r²SCAN+U gives CoNa4O4 [Cmcm] a magnetization M of 0.00 μB per atom. r²SCAN+U gives CoBa2O3 [Cmcm] a maximum local magnetic moment of 2.24 μ_B, a μ_0M_s of 0.00 T and an energy advantage of parallel spin alignment over the best alternative arrangement of -19 meV per magnetic atom. DFT (PBE) gives 12R-FeNaCs2F6 a cell volume per atom of 18.3 Å^3/atom. In the lab, it shows a volume of 17.39 Å³/atom (diffraction). DFT (r2SCAN) gives CdSrSiS4 [I-4] a cell volume per atom of 24.0 Å^3/atom.